{"compound": "TmPt2", "space_group": "Fd-3m", "experiment": "volume 17.97 Å³/atom (diffraction)", "method": "revPBE+D3", "volume [Å³ per atom]": 17.8}
{"compound": "CrOCl", "space_group": "Pmmn", "experiment": "formation enthalpy -139 kcal/mol", "method": "r²SCAN+U+rVV10", "formation energy [eV per atom]": -1.94}
{"compound": "black orthorhombic CsPbI3", "system": "at the r2SCAN+rVV10 geometry", "method": "DD-RSH-CAM with spin-orbit coupling", "theoretical least direct gap [eV]": 1.74}
{"compound": "double perovskite Cs2NaFeCl6", "space_group": "Fm-3m", "method": "revPBE+D3", "highest phonon at Γ with LO-TO splitting [cm⁻¹]": 275}
{"compound": "Li2Pd3B (lithium palladium boride)", "space_group": "P4332", "experiment": "Debye temperature 228 K (calorimetric, specific heat)", "method": "DFT-r2SCAN", "longitudinal speed of sound [km/s]": 4.79, "transverse speed of sound [km/s]": 2.08, "Debye temperature [K]": 293}
{"compound": "perovskite TbScO3", "experiment": "TbScO3 (Pnma): optical gap 5.61 eV (extrapolated as a direct edge, at an unstated temperature, by spectroscopic ellipsometry, on a film)", "method": "HSEsol", "remark": "4f levels left out", "theoretical least direct gap [eV]": 6.37}
{"compound": "L12 Cu3Au", "space_group": "Pm-3m", "experiment": "C11 190.7 GPa (single crystal), C12 138.3 GPa (fcc, single crystal, ordered); Cu3Au (fcc, Fm-3m): Young's modulus 114.74 GPa (polycrystal)", "method": "revPBE", "isotropic shear modulus [GPa]": 42.3, "isotropic Young's modulus [GPa]": 114, "isotropic Poisson's ratio": 0.353, "elastic constant C11 [GPa]": 162, "elastic constant C12 [GPa]": 113, "elastic constant C13 [GPa]": 113}
{"compound": "Ba3V4O13 (barium vanadium oxide)", "space_group": "C2/c", "experiment": "static permittivity 9.6 (polycrystal, microwave dielectric measurement)", "method": "PBE0", "static dielectric constant": 10.2}
{"compound": "Ba2In2Se5", "space_group": "Pbca", "method": "DFT-r2SCAN", "formation energy [eV per atom]": -1.52}
{"compound": "Nb2AlC MAX phase", "space_group": "P63/mmc", "method": "revPBE", "formation energy [eV per atom]": -0.53}
{"compound": "hexagonal Laves phase LaOs2", "experiment": "a = 5.419, c = 9.083 Å (MgZn2 type (C14))", "method": "r²SCANh", "lattice constant a [Å]": 5.312, "lattice constant c [Å]": 9.362}
{"compound": "InSb2S4Cl", "space_group": "C2/m", "system": "at the r2SCAN+rVV10 geometry", "experiment": "band gap 1.8 eV (UV-vis diffuse reflectance)", "method": "G0W0@r²SCAN", "theoretical least direct gap [eV]": 2.41}
{"compound": "rocksalt NiO", "experiment": "bulk modulus 205 GPa (bunsenite, single crystal, 298 K, adiabatic)", "method": "vdW-DF-cx", "bulk modulus [GPa]": 215}
{"compound": "B2 RuGa", "space_group": "Pm-3m", "method": "BEEF-vdW", "spin moment of Ru [μB]": 0.00}
{"compound": "zincblende GaP", "experiment": "shear modulus 55.3 GPa (isotropic average of measured elastic constants), Young's modulus 142 GPa, Poisson's ratio 0.307 (zincblende), C11 140.5 GPa (298 K), C12 62.53 GPa (zincblende, single crystal, 300 K, n-type, 1-8e16 cm-3)", "method": "revTPSS", "isotropic shear modulus [GPa]": 51.3, "isotropic Young's modulus [GPa]": 127, "isotropic Poisson's ratio": 0.240, "elastic constant C11 [GPa]": 129, "elastic constant C12 [GPa]": 57.7, "elastic constant C13 [GPa]": 57.7}
{"compound": "scheelite-type KIO4", "experiment": "static permittivity 5.09 (scheelite structure, polycrystal, 298 K)", "method": "revPBE+D3", "static dielectric constant": 6.0}
{"compound": "PrLuSe3", "space_group": "Cmcm", "experiment": "a = 4.005, b = 12.996, c = 9.865 Å (single crystal, 193 K, single-crystal X-ray diffraction, on the paper's own axes)", "method": "HSEsol", "lattice constant a [Å]": 4.002, "lattice constant b [Å]": 12.976, "lattice constant c [Å]": 9.857}
{"compound": "hexagonal TaSi2", "experiment": "formation enthalpy -119.2 kJ/mol (298 K)", "method": "LAK", "formation energy [eV per atom]": -0.36}
{"compound": "C15 LuFe2", "space_group": "Fd-3m", "experiment": "saturation moment per atom 0.95 μB (lower end of the range 2.85-3.00 quoted from two earlier measurements)", "method": "rev-vdW-DF2", "magnetic moment [μB per atom]": 0.96}
{"compound": "xenotime-type ScPO4", "experiment": "volume 10.43 Å³/atom (diffraction)", "method": "r²SCAN+D3", "volume [Å³ per atom]": 10.4}
{"compound": "orthorhombic Ca2Ge", "experiment": "a = 7.734, b = 4.834, c = 9.069 Å (diffraction, on the paper's own axes)", "method": "r²SCAN+D3", "lattice constant a [Å]": 7.569, "lattice constant b [Å]": 4.806, "lattice constant c [Å]": 8.956}
{"compound": "α-KHF2", "space_group": "I4/mcm", "method": "HSEsol", "remark": "the highest polar mode's", "TO phonon at Γ [cm⁻¹]": 1494}
{"compound": "half-Heusler HfNiSn", "space_group": "F-43m", "experiment": "shear modulus 65.9 GPa (half-Heusler, isotropic polycrystal, printed as c44, RUS), Young's modulus 161.1 GPa (half-Heusler, polycrystal, hot-pressed, RUS), Poisson's ratio 0.223 (half-Heusler, polycrystal, hot-pressed)", "method": "revPBE", "isotropic shear modulus [GPa]": 74.6, "isotropic Young's modulus [GPa]": 186, "isotropic Poisson's ratio": 0.244, "elastic constant C11 [GPa]": 228, "elastic constant C12 [GPa]": 67.1, "elastic constant C13 [GPa]": 67.1}
{"compound": "GaCl3 (gallium chloride)", "space_group": "C2/m", "experiment": "formation enthalpy -525 kJ/mol (298 K, thermochemical tables)", "method": "vdW-DF2", "formation energy [eV per atom]": -1.25}
{"compound": "spinel Ge3N4", "experiment": "Ge3N4 (phase not stated): formation enthalpy -65.3 kJ/mol (298 K)", "method": "BEEF-vdW", "formation energy [eV per atom]": 0.17}
{"compound": "MnPS3", "space_group": "C2/m", "system": "on the r2SCAN+rVV10 structure", "experiment": "band gap 3.0 eV (monoclinic)", "method": "GLLB-SC", "theoretical least direct gap [eV]": 3.91}
{"compound": "NdGaO3 (neodymium gallium oxide)", "space_group": "Pnma", "experiment": "a = 3.841 Å (perovskite, pseudocubic lattice parameter, on the paper's own axes)", "method": "B3LYP", "lattice constant a [Å]": 5.608, "lattice constant b [Å]": 7.786, "lattice constant c [Å]": 5.466}
{"compound": "Na2O2 (sodium oxide)", "space_group": "P-62m", "system": "based on the r2SCAN crystal structure", "method": "AFQMC", "cohesive energy [eV per atom]": 3.16}
{"compound": "Ni3P (nickel phosphide)", "space_group": "I-4", "experiment": "bulk modulus 195 GPa (schreibersite, 298 K, isothermal, 3rd-order Birch-Murnaghan fit, powder and single-crystal data combined, synchrotron XRD compression)", "method": "revPBE", "bulk modulus [GPa]": 190}
{"compound": "h-HoMnO3", "experiment": "volume 12.43 Å³/atom (diffraction)", "method": "r²SCAN0", "volume [Å³ per atom]": 12.1}
{"compound": "Re2C (rhenium carbide)", "space_group": "P63/mmc", "method": "PBE+D3", "volume [Å³ per atom]": 11.5}
{"compound": "A15 V3Ir", "experiment": "Debye temperature 460 K (A15)", "method": "optB86b-vdW", "longitudinal speed of sound [km/s]": 6.25, "transverse speed of sound [km/s]": 3.43, "Debye temperature [K]": 477}